Simulation summary

With MACE-MPA-0 (machine-learned potential), we obtain for TiRuGe (P-62m) (remark: doubtful: it relaxed to a cell whose proportions differ from the given one's by over 8%) a shear modulus (VRH average) of 59.49 GPa, a VRH-averaged elastic modulus E of 161.0 GPa, a c11 of 296.9 GPa, a c12 of 143.8 GPa, a c13 of 163.3 GPa and a c33 of 177.4 GPa.
With r2SCANh, we obtain for NaRhS2 (sodium rhodium sulfide) (P-3m1, no. 164) a theoretical band gap Eg of 1.93 eV.
Calculations on intermetallic Nb2PtAu (Cmmm, no. 65) with MACE-MPA-0 (machine-learned potential) yield a shear modulus (VRH average) of 80.95 GPa, a VRH-averaged elastic modulus E of 216.4 GPa, a polycrystalline Poisson's ratio ν (Hill average) of 0.337, an isotropic aggregate VP of 4.825 km s⁻¹, a transverse sound velocity vt of the polycrystalline aggregate of 2.396 km s⁻¹ and a Debye temperature from elastic wave velocities of 311.3 K.
With MACE-MPA-0+D3(BJ) (machine-learned potential), we obtain for In2Br4ICl (Cm, no. 8) a shear modulus (VRH average) of 7.08 GPa, a VRH-averaged elastic modulus E of 17.76 GPa and a polycrystalline Poisson's ratio ν (Hill average) of 0.254.
With WC, we obtain for NaLaAuP (sodium lanthanum gold phosphide) (F-43m, no. 216) an average volume per atom of 22.5 Å³/atom.
With r²SCAN, we obtain for intermetallic HfPd3Au2 (Cmmm, no. 65) an E_f of -0.60 eV per atom.
With PET-OMat-S (machine-learned potential), we obtain for ordered Sn0.2Ge0.8 (Imma, no. 74) an average volume per atom of 26.4 Å³/atom.
Calculations on Rb3TeO3F3 (R3, no. 146) with r²SCAN (remark: doubtful: two programs disagree under PBEsol) yield a cell parameter along the c axis of 15.58 angstrom.
Calculations on PdSeO3 (palladium selenite) (P2_1/m, no. 11) with PBEsol+DMFT yield a largest local d moment surviving at long times in the paramagnet of 0.026 μB and a maximum equal-time d-shell moment of 0.789 μB.
Calculations on PbCl4 (lead tetrachloride) (I-42m, no. 121) (3 GPa) with HSE06+D3 yield a theoretical band gap Eg of 2.87 eV.
With GGA-PBEsol, we obtain for AsGa3N4 (R3m, no. 160) (remark: without LO-TO splitting) a top zone-centre optical mode of 608 cm^-1.
With DFT-LDA, we obtain for CdTe (cadmium telluride) (-2% (110) biaxial strain) an average volume per atom of 32.9 Å³/atom. In experiments on unstrained CdTe (F-43m), the volume is 34.01 Å³/atom (diffraction).